DFT results

Calculations on Pd7Ni6Hg6Al7 in R-3 with DFT-PBE yield a largest spin moment on one atom of 0.000 μB. With DFT-PBEsol, we obtain for ScAlN$_2$ in R$\bar{3}$m, rhombohedral (+3% [11$\bar{2}$0] uniaxial strain) a volume of 9.9 Å³/atom. With MACE-MPA-0 (machine-learned potential), we obtain for BaSrHfZrO6 in Pmmm a volume of 14.8 Å³/atom. Calculations on NiTl2O4 in Pnma with PBE+U yield a largest spin moment on one atom of 1.760 μB. With MACE-MPA-0 (machine-learned potential), we obtain for KRbSeBr$_6$ in P4/nmm, tetragonal a highest zone-centre vibration of the computed cell of 203.8 cm⁻¹ and an energy relative to the I-4m2 order of -0.521 meV/atom. Calculations on Cd$_2$Zn$_3$S$_4$Se in R3m, rhombohedral with PET-OMat-S (machine-learned potential) yield a bulk modulus of 58 GPa. With DFT (LDA), we obtain for VPtS$_4$ in P2/m, monoclinic a net moment of 0.18 μB/atom. Calculations on HfTiO4 in Pmmn (on the lattice of HfZrO4) with DFT-PBE yield a mean distance to the nearest neighbour of 2.013 Å and a mean distance from the Ti site to its 4 nearest neighbours of 1.986 Å. In the lab, MgAu (Pm-3m) at ambient pressure shows a volume of 17.31 Å³/atom (diffraction). With EAM (force field), we obtain for B2 MgAu in Pm$\bar{3}$m, cubic (P = 8 GPa) a volume of 17.8 Å³/atom. Calculations on Cs$_2$PbSnCl$_6$ in P4/mmm, tetragonal (shear strain of +5.4% between the [110] and [001] directions) with DFT-PBEsol yield a hole mass (harmonic mean over directions) of 0.116 m_e, an energy relative to the unstrained cell of 1.584 meV/atom and a shear stress of 0.272 GPa. Calculations on NiAl$_7$ in C2/m, monoclinic with EAM (force field) yield a lowest optical phonon at the zone centre (negative if imaginary) of 78.51 cm⁻¹. Calculations on LuScGa$_6$N$_8$ in C2/m, monoclinic with DFT-r2SCAN (remark: doubtful: the gap is so narrow that the bands may be inverted) yield a mean electron mass of 0.20 m_e. With DFT-PBE, we obtain for HfIn$_3$N$_4$ in Pm$\bar{3}$m, cubic (remark: doubtful: it includes the strain energy of another functional's geometry) an energy of formation of -0.03 eV/atom. Calculations on Na3ScI6 in Fm-3m with DFT-HSE06 yield a calculated band gap of 3.32 eV. Calculations on rock-salt YN in Fm-3m (+1.6% uniaxial strain along [110], other dimensions held) with PET-OMat-S+D3(BJ) (machine-learned potential) yield an energy relative to the unstrained cell of 3.576 meV/atom and a uniaxial stress, positive in tension of 4.941 GPa. With DFT-PBE, we obtain for Ru$_5$Rh in C2/m, monoclinic (biaxially strained by +2.4% in the (001) plane) a density of states within about 0.2 eV of the Fermi level of 1.127 states/eV per atom. With DFT (LDA), we obtain for BaSrZr$_2$O$_6$ in Amm2, orthorhombic a mean electron mass of 0.56 m_e. Calculations on antiperovskite Cr3GaN in Pm-3m (+2% biaxial strain in the (001) plane) with LDA (VWN) yield a density of states within about 0.2 eV of the Fermi level of 1.043 states/eV per atom. Calculations on MnOsPtGa in F$\bar{4}$3m, cubic with PET-OMat-S (machine-learned potential) (remark: not the ground state) yield a lowest optical phonon at the zone centre (negative if imaginary) of 124.0 cm⁻¹. Calculations on NbP in P6$_3$/mmc, hexagonal (NiAs-type starting geometry) with DFT-r2SCAN (remark: doubtful: it includes the strain energy of another functional's geometry) yield an energy relative to the I41md structure of 72.84 meV/atom. With PBEsol+D3, we obtain for S in P3$_2$21, trigonal a mean electron mass of 1.08 m_e. With PBE+D3(BJ), we obtain for TiSSe in P2/m, monoclinic a density of 4.570 g/cm³, a mean distance to the nearest neighbour of 2.454 Å, a lattice constant a of 5.727 Å, a lattice constant b of 3.408 Å, a lattice constant c of 5.915 Å and a β of the conventional cell of 90.93 °. With DFT-PBEsol, we obtain for Rb$_5$PCl$_2$ in P4/mmm, tetragonal a calculated band gap of 0.63 eV. Measurements on AlAs (zincblende, F-43m) find a bulk modulus of 77 GPa. With PET-MAD-S 1.6 (machine-learned potential), we obtain for wurtzite AlAs in P6$_3$mc, hexagonal a bulk modulus of 69 GPa.